Computed values

* CsNaCl2 in R-3m: GGA-PBE volume 32 Å³/atom
* tetragonal Ba3Lu2S6 in I4/mmm, No. 139: PET-OMAD-S (machine-learned potential) (remark: without LO-TO splitting) highest zone-center phonon frequency 349 cm-1
* monoclinic Al4AsP3 in Cm, No. 8: PBEsol+D3 (remark: doubtful) mean electron effective mass 0.31 m_e
* cubic Cl6W in Im-3m, No. 229, -0.5% biaxial strain parallel to (001): LDA volume 31 Å³/atom; vs experiment: unstrained Cl6W (R-3): volume = 25.50 Å³/atom (diffraction)
* monoclinic InN2Sc in C2/m, No. 12, +1% biaxial strain parallel to (001): GGA-PBEsol volume 12 Å³/atom
* 2H-Se2W, +0.5% biaxial strain parallel to (0001): GFN1-xTB (tight binding) calculated band gap 1.4 eV; vs experiment: unstrained Se2W (2H, P63/mmc): band gap = 1.2 eV
* orthorhombic B2Fe2MnPd in Cmm2, No. 35, +3% biaxial strain parallel to (100): PET-OMat-S (machine-learned potential) volume 10 Å³/atom
* GeSnO4 in Pmn21: PBEsol0 calculated band gap 3.8 eV
* Bi3SbSe6, two-dimensional (2D) nanosheet: PET-OMAD-S (machine-learned potential) formation energy -0.3 eV/atom
* cubic Ba2NiO6Sb in Fm-3m, No. 225: r²SCAN largest spin moment on one atom 1.830 μB
* MgSnO2 in P3m1: GGA-PBEsol density of states within about 0.4 eV of the Fermi level 0.116 states/eV per atom
* monoclinic GeO6Si2 in C2, No. 5: PET-OMAD-S (machine-learned potential) volume 13 Å³/atom
* BaO in P4/nmm: r2SCAN+rVV10 mean electron effective mass 0.73 m_e; vs experiment: BaO (phase not stated): electron mass = 0.59 m_e (600 K, Hall mobility)
* cubic Al3InP4 in P-43m, No. 215, +1% (001) biaxial strain, out-of-plane dimension fixed: SevenNet-l3i5 (machine-learned potential) (remark: without LO-TO splitting) highest zone-center phonon frequency 383 cm-1
* hexagonal close-packed Ti: GGA-PBEsol lattice constant a 2.898 Å, lattice constant c 4.585 Å, density 4.766 g/cm³, mean distance to the nearest neighbour 2.838 Å; vs experiment: a = 2.95, c = 4.68 Å (cph), density = 4.51 g/cm³ (α, hcp, 293 K)
* KInOSe in Pmm2, +1.2% uniaxial strain along [100]: GGA-PBEsol lattice constant a 3.627 Å, lattice constant b 4.185 Å, lattice constant c 6.782 Å, density 4.015 g/cm³, mean distance to the nearest neighbour 2.360 Å, shortest distance from In to its first shell of neighbours 2.132 Å
* ScYN2 in P3m1, on the lattice of ScInN2: GGA-PBEsol calculated smallest direct gap 2.819 eV
* β-AlNi, at a pressure of 4 GPa: EAM (force field) volume 11 Å³/atom; vs experiment: AlNi (Pm-3m) at ambient pressure: volume = 11.96 Å³/atom (diffraction)
* L12 Ni3Pt: WC net magnetic moment 0.6 μB/atom; vs experiment: saturation moment per atom = 0.415 μB (Cu3Au type, 0 K, ordered state)
* MgCdZn2O4 in Pmm2: r²SCAN (remark: doubtful) hole mass (harmonic mean over directions) 0.746 m_e
* B2 AlCo in Pm-3m, No. 221: GGA-PBEsol elastic constant C44 153.0 GPa, Poisson's ratio (Hill average) 0.249, longitudinal speed of sound in a polycrystal 7.477 km/s, transverse speed of sound in a polycrystal 4.322 km/s, elastic Debye temperature 635.9 K; vs experiment: Debye temperature = 630 K (calorimetric, adiabatic low-temperature calorimetry)
* hexagonal N2SZr2 in P6_3/mmc, No. 194, shear strain of +2.25% between the [1-100] and [11-20] directions: r²SCAN lowest optical phonon at the zone centre (negative if imaginary) 68.46 cm⁻¹, mean electronic relative permittivity 8.589, long-wavelength refractive index (mean over directions) 2.931
* cubic perovskite BaRuO3 in Pm-3m: GGA-PBEsol (remark: doubtful) formation energy -1.9 eV/atom
* BeCl2 in Fm-3m: LDA (VWN) (remark: doubtful: it includes the strain energy of another functional's geometry) energy relative to the Ibam structure 989.8 meV/atom